Compound, Symmetry, Case, Method, Remark, ω_max(Γ) [cm⁻¹], experiment
KCaBiI6, "P312, No. 149", -, MACE-MPA-0 (machine-learned potential), without LO-TO splitting, 166, -
Ni2Al, "Fd-3m, No. 227", -, PBEsol, without LO-TO splitting, 436, -
Na2H2ClF3, Pm, +3% biaxial strain in the (001) plane, HSE06, without LO-TO splitting, 2520, -
Sr2Mn2OTe2F2, "I4/mmm, No. 139", lattice fixed to that of Sr2Mn2OSe2F2, HSE06, without LO-TO splitting, 426, -
ScCo2ZnGe2, P-3m1, -, MACE-MPA-0 (machine-learned potential), without LO-TO splitting, 230, -
K3RbBeAs2, "R3m, No. 160", -, r2SCAN+D3(BJ), without LO-TO splitting, 797, -
TiMo3S2Se6, "P3m1, No. 156", -, GFN1-xTB (tight binding), doubtful: it relaxed to a cell whose proportions differ from the given one's by over 8%; without LO-TO splitting, 354, -
ScIn2N3, "Imm2, No. 44", -, PET-OMat-S (machine-learned potential), without LO-TO splitting, 562, -
ramsdellite titania, "Pnma, No. 62", at a pressure of 5 GPa, rigid-ion Morse (force field), without LO-TO splitting, 905, "TiO2 (rutile, P42/mnm) at ambient pressure: highest zone-centre phonon = 826 cm⁻¹ (Raman)"
1T-niobium(IV) selenide, -, at a pressure of 8 GPa, HSE06+D3(BJ), without LO-TO splitting, 354, -
Cs2SeI4, "I4/mmm, No. 139", (001) in-plane biaxial strain of +2.4%, PBEsol, without LO-TO splitting, 150, -
Ca4Cu, "Pm-3m, No. 221", -, HSE06, without LO-TO splitting, 205, -
TiMoReS6, "Cm, No. 8", at a pressure of 3 GPa, r2SCAN+D3(BJ), without LO-TO splitting, 438, -
Sr2SCl2, "P-3m1, No. 164", -, rVV10, doubtful: it relaxed to a cell whose proportions differ from the given one's by over 8%; without LO-TO splitting, 220, -
Mg2Cd2HgTe5, R3m, -, PBEsol, without LO-TO splitting, 269, -
Ba2SrO3, "Immm, No. 71", -, r2SCAN, without LO-TO splitting, 329, -
wurtzite CdSe, P63mc, -1% biaxial strain in the (10-10) plane, HSEsol, without LO-TO splitting, 194, -
β-PtO2, Pnnm, -3% uniaxial strain along [001], PBEsol, without LO-TO splitting, 705, "unstrained PtO2 (α, P-3m1): highest zone-centre phonon = 560 cm⁻¹ (Eg, highest of Raman-active modes only, Raman scattering)"
Rh2PdZn3, "P4/mmm, No. 123", -, HSE06, without LO-TO splitting, 222, -
RbCs5P2, P3m1, -, r2SCAN, without LO-TO splitting, 151, -
Cu3Sn, P63/mmc, -1% biaxial strain in the (0001) plane, PET-OMAD-S (machine-learned potential), without LO-TO splitting, 211, -
cesium lead tribromide, "I4/mcm, No. 140", (110) in-plane biaxial strain of +0.8%, r2SCAN, without LO-TO splitting, 154, -
molybdenum diarsenide, "P63/mmc, No. 194", -, HSE06, without LO-TO splitting, 387, -
Rh10SnPb, C2/m, -2% uniaxial strain along [100], r2SCAN, without LO-TO splitting, 229, -
NbIr2, "I4/mmm, No. 139", -, PET-OMat-S (machine-learned potential), without LO-TO splitting, 148, -
Sn3As2SeS5, P1, -, SOGGA, without LO-TO splitting, 348, -
ordered KLiSe0.5Te0.5, "P4mm, No. 99", uniaxial [110] strain of +2.4%, PBEsol, without LO-TO splitting, 344, -
CoAsO4, "C2/m, No. 12", (100) in-plane biaxial strain of -2.4%, rVV10, without LO-TO splitting, 660, -
Mg2Si, Fm-3m, +2% biaxial strain in the (111) plane, PBEsol+D3(BJ), without LO-TO splitting, 307, unstrained Mg2Si (Fm-3m): highest zone-centre phonon = 267 cm⁻¹ (at 300 K)
Zr3Ti3MgSe2, "P-62m, No. 189", -, PBEsol, without LO-TO splitting, 423, -
Cd2SCl2, "P-3m1, No. 164", -, rev-vdW-DF2, without LO-TO splitting, 255, -
Ti2CuAg3, "P-6m2, No. 187", (11-20) in-plane biaxial strain of +0.75%, r2SCAN, without LO-TO splitting, 212, -